Simulation summary

| Compound | Theory | Calculated smallest valence-to-conduction band separation at the same k-point [eV] | Calculated band-gap energy (incl. SOC) [eV] | measured |
|---|---|---|---|---|
| rocksalt LiI | HSE06 hybrid DFT | 5.27 | 4.90 | band gap = 6.1 eV (NaCl structure), optical gap = 5.94 eV (lowest exciton peak) |